First-principles data

We ran r²SCAN+rVV10 on Sn3NbS7Se [P3m1, No. 156] and found that its heat of formation is -0.71 eV/atom. When LiYTe2 [R-3m] is calculated with DFT-PBEsol, the lowest zone-centre optic mode frequency (negative when imaginary) is 93.36 1/cm. We ran DFT-PBEsol on K2NiF4-type rubidium tetrafluorozincate and found that its static dielectric constant is 7.6. We ran TASK on Ga2CaSiN4 [I-42m, No. 121] and found that its average electron effective mass is 0.25 m₀. When TaYN2O [Pmc21, No. 26] is calculated with MACE-MPA-0 (machine-learned potential), the Hill shear modulus is 79.14 GPa, the E_Hill is 203.9 GPa, the polycrystalline Poisson's ratio ν (Hill average) is 0.288, the vL (polycrystal) is 5.738 km s⁻¹, the transverse elastic wave velocity in the polycrystal is 3.130 km s⁻¹ and the Debye temperature from elastic wave velocities is 443.1 K. We ran DFT-HSE06 on GaCuSTe [I212121, No. 24] and found that its computed min. direct gap is 1.336 eV. When CuSc2Si2 [P4/mbm, No. 127] (lattice fixed to that of Sc2AgSi2) is calculated with DFT-r2SCAN, the mean density of states in a window of roughly ±0.2 eV centred on EF is 0.483 states/eV per atom. When Sc2InAl3N6 [P-3m1] is calculated with DFT-HSE06, the heat of formation is -1.25 eV/atom. When SnCdPb2Se4 [R3m, No. 160] (-1.6% axial strain in the [0001] direction) is calculated with MACE-MPA-0 (machine-learned potential), the V/N is 27.7 A^3/atom. We ran DFT-r2SCAN on Mg3CdTeS3 [R3m] and found that its static dielectric constant is 7.4. We ran DFT-r2SCAN on Ga2AlP2Sb [Cm, No. 8] (remark: doubtful) and found that its mean electronic dielectric constant ε∞ is 10.19 and its n_avg (long-wavelength limit, mean over directions) is 3.193. We ran DFT-r2SCAN on LiYO2 [P63/mmc, No. 194] (remark: without LO-TO splitting) and found that its highest phonon wavenumber at q = 0 (without LO–TO splitting) is 895 1/cm. When lime (calcium oxide) (-0.8% axial strain in the [110] direction) is calculated with rev-vdW-DF2, the strain energy Es is 0.540 meV per atom and the axial stress under uniaxial loading (tensile positive) is -1.549 GPa. We ran DFT (LDA) on Zr4CP3 [Pm-3m, No. 221] and found that its mean density of states in a window of roughly ±0.4 eV centred on EF is 0.407 states/eV per atom. When VCs2OF5 [I4mm, No. 107] is calculated with r²SCAN+D3(BJ)-ATM, the static dielectric constant is 5.7. We ran HISS on BiSnCu4 [F-43m, No. 216] and found that its mean density of states in a window of roughly ±0.2 eV centred on EF is 0.379 states/eV per atom. We ran DFT-r2SCAN on IrTi3Zr2 [R-3m, No. 166] and found that its mean density of states in a window of roughly ±0.2 eV centred on EF is 1.101 states/eV per atom. We ran DFT-r2SCAN on ZnMgO2 [C2/m, No. 12] and found that its minimum first-shell coordination distance d_min of Zn is 2.127 Å and its first-shell Zn bond distance (max.) is 2.138 Å. We ran DFT-PBEsol on MoP (molybdenum phosphide) [P-6m2, No. 187] (under +1.5% shear between [11-20] and [1-100]) and found that its intrinsic resistivity at 300 K is 10.2 μΩ·cm. When SnTl2ZnSb4 [I-42m, No. 121] is calculated with MACE-MPA-0 (machine-learned potential), the bulk modulus B is 41 GPa. When ZnCdTe2 [P-4m2] (3 + 3 superlattice) is calculated with PET-OMat-S (machine-learned potential), the V/N is 32.8 A^3/atom. When CdSnS3 [Pnma] is calculated with vdW-DF2, the heat of formation is -0.42 eV/atom. When full-Heusler Ga2RhLi is calculated with MS2, the V/N is 13.5 A^3/atom. As measured, Ga2RhLi (Fm-3m) has a volume of 13.55 Å³/atom (diffraction). When Pb3Sn2Se2Te3 [R3m, No. 160] is calculated with PET-OMat-S (machine-learned potential) (remark: without LO-TO splitting), the highest phonon wavenumber at q = 0 (without LO–TO splitting) is 147 1/cm.